First-principles data

Within r²SCAN shifted to the HSE06 gap, Al$_2$PbO$_5$ (Cmcm) is found to have a n (E ∥ a, λ = 589 nm) of 1.92, a n$_b$(589 nm) of 1.97 and a refractive index along the c axis at 589 nm of 2.18.
Within r2SCAN, TiHf$_3$Sb$_2$ (Immm) is found to have a mean atoms-in-molecules (AIM) basin volume for Hf of 17.8 Å^3, a mean atoms-in-molecules (AIM) basin volume for Ti of 13.1 Å^3 and a mean atoms-in-molecules (AIM) basin volume for Sb of 29.9 Å^3.
In experiments on Yb2BaSe4 (Pnma), the volume is 27.47 Å³/atom (100 K, diffraction). Within r²SCAN+rVV10, Yb$_2$BaSe$_4$ (Pnma) is found to have an atomic volume of 28 Å³ per atom.
PaCr$_2$Na$_3$Se$_6$ (C2/m) was studied in r2SCAN, where its number of electrons in occupied 3d states per Cr atom equals 4.7, its mean energy of the filled chromium 3d states measured from the Fermi level equals -2.47 eV, its number of electrons in occupied 6d states per Pa atom equals 2.6, its number of electrons in occupied 5f states per Pa atom equals 1.8, its mean energy of the filled protactinium 5f states measured from the Fermi level equals -1.71 eV and its number of electrons in occupied 4p states per Se atom equals 4.7.
Within r²SCAN+rVV10, BaMgBiSb (I4/mmm) is found to have a volume-specific absorption cross-section σ$_{abs}$/V of a small sphere in H₂O (400–700 nm) of 8.8 μm²/μm³ and a volume-specific absorption cross-section σ$_{abs}$/V of a small sphere in H₂O (700–1350 nm) of 17 μm²/μm³.
Within r²SCAN+rVV10, PaY$_3$Tl$_4$Te$_8$ (R$\bar{3}$m) is found to have a largest sphere-integrated spin magnetisation of 1.47 Bohr magnetons.
Hg$_3$CuRb$_4$F$_{12}$ (I4/mmm) was studied in r²SCAN+U, where its d$_{NN}$(Cu–F) equals 1.94 angstrom, its d$_{NN}$(Hg–F) equals 2.14 angstrom and its d$_{NN}$(Rb–F) equals 3.13 angstrom.
GaAg$_5$ (C2/m) was studied in r2SCAN, where its absorptive part of the interband relative permittivity at 0.5 eV equals 51, its absorptive part of the interband relative permittivity at 0.75 eV equals 43, its absorptive part of the interband relative permittivity at 1 eV equals 36, its absorptive part of the interband relative permittivity at 1.25 eV equals 22, its absorptive part of the interband relative permittivity at 1.5 eV equals 13 and its absorptive part of the interband relative permittivity at 2 eV equals 7.8.
K2AgNiCl6 (I4/m) was studied in r²SCAN+U shifted to the HSE06 gap, where its refractive index at 589 nm (E ⊥ c) equals 2.34 and its refractive index along the c axis at 589 nm equals 1.29.
Zn$_2$OF$_2$ (Ibam) was studied in r²SCAN with spin–orbit coupling, where its r2SCAN+SOC band gap equals 2.10 eV.
Sr$_2$RbCs$_2$Cl$_7$ (I4/mmm) was studied in r²SCAN with spin–orbit coupling, where its valence-band spin splitting Δ$_v$ equals 0.00 meV, its α (VB spin splitting) equals 0.00 eV Å, its conduction-band spin splitting equals 0.00 meV and its spin-splitting strength α in the conduction band equals 0.00 eV Å.
Within r²SCAN+U, CrAl$_2$La$_3$O$_9$ (P$\bar{3}$m1) is found to have a θ$_{CW}$ of -34 K.
Ca3ThZr2N6 (C2/m) was studied in r2SCAN, where its E$_f$ equals -1.7 eV per atom.
Within HSE06, SnTi$_3$O$_8$ (Immm) is found to have a calculated electronic band gap of 3.4 eV.
MnNiBa$_2$ClF$_7$ (P2$_1$/m) was studied in r²SCAN+U, where its ∂E$_g$/∂p equals -13.6 meV/GPa, its calculated dE_g/d ln V equals 0.83 eV, its calculated derivative of the smallest direct gap with respect to ln V equals 0.82 eV, its logarithmic volume derivative of the magnetic moment equals 0.03 and its bulk modulus (K) equals 60.9 GPa.
Al$_3$Pt$_4$Ca$_2$Ge (P$\bar{4}$m2) was studied in r2SCAN, where its mean atoms-in-molecules (AIM) basin volume for Ca equals 13.5 Å^3, its mean atoms-in-molecules (AIM) basin volume for Pt equals 30.5 Å^3, its mean atoms-in-molecules (AIM) basin volume for Al equals 7.0 Å^3 and its mean atoms-in-molecules (AIM) basin volume for Ge equals 16.8 Å^3.
ScY$_2$Na$_3$O$_6$ (C2/m) was studied in r²SCAN shifted to the HSE06 gap, where its static refractive index n(0) equals 1.81, its optical permittivity ε$_{opt}$ equals 3.27, its refractive index at a wavelength of 589 nm equals 1.84, its double refraction at long wavelengths equals 0.091, its birefringence Δn at 589 nm equals 0.097 and its Abbe number V$_d$ equals 42.
SrCoGa (P4/nmm) was studied in r²SCAN+rVV10, where its mean atoms-in-molecules (AIM) basin volume for Sr equals 22.2 Å^3, its mean atoms-in-molecules (AIM) basin volume for Co equals 17.1 Å^3 and its mean atoms-in-molecules (AIM) basin volume for Ga equals 28.4 Å^3.
Within r2SCAN, IrRb$_3$O$_4$ (I4/mmm) is found to have a d$_{NN}$(Ir–O) of 1.85 angstrom and a d$_{NN}$(Rb–O) of 2.77 angstrom.
Within r²SCAN+U, Ba4Mn3O7(BO3) (Amm2) is found to have a d$_{NN}$(B–O) of 1.37 angstrom, a d$_{NN}$(Mn–O) of 1.94 angstrom and a d$_{NN}$(Ba–O) of 2.73 angstrom.
PtBa$_3$Se$_2$ (Immm) was studied in r²SCAN+rVV10, where its number of electrons in occupied 5p states per Ba atom equals 6.0, its mean energy of the filled barium 5p states measured from the valence band edge equals -11.83 eV, its number of electrons in occupied 5d states per Pt atom equals 9.7, its mean energy of the filled platinum 5d states measured from the valence band edge equals -0.56 eV, its number of electrons in occupied 4p states per Se atom equals 5.4 and its mean energy of the filled selenium 4p states measured from the valence band edge equals -0.82 eV.
Within r2SCAN, CrMn$_2$Se$_4$ (P1) is found to have a mean atoms-in-molecules (AIM) basin volume for Cr of 11.8 Å^3, a mean atoms-in-molecules (AIM) basin volume for Mn of 11.8 Å^3 and a mean atoms-in-molecules (AIM) basin volume for Se of 31.6 Å^3.
InMg$_3$La$_4$ (R$\bar{3}$m) was studied in r2SCAN, where its bare intraband plasma frequency ħω_p equals 2.45 eV, its lowest of the three principal unscreened plasma energies equals 2.19 eV, its ħω of the lowest plasmon equals 10.53 eV, its −ε′/ε″ (633 nm) equals 0.21, its solar absorptance of an opaque sample equals 41 % and its visible light transmittance of a 10 nm film equals 23 %.
C$_{12}$H$_{12}$CuN$_{10}$O$_6$ (P$\bar{1}$) was studied in r²SCAN+rVV10, where its electron density-of-states effective mass equals 13 m_e, its CB effective density of states at 300 K equals 1.1e+21 cm^-3, its spacing of the two lowest conduction bands in the spin channel of the CBM equals 1.60 eV, its energy offset to the CBM of the other spin channel equals 1.61 eV, its hole effective mass equals 19 m_e and its hole DOS mass m$_{dh}$ equals 14 m_e.